Calculated properties

BaCuV2O7 (space group Pnma)
functional: r2SCAN+U
volume: 14 Å³ per atom
experiment: volume 14.17 Å³/atom (diffraction)

CuAl₃As₂Se₂ (space group P4̄m2)
functional: HSE06
calculated band gap: 2.0 eV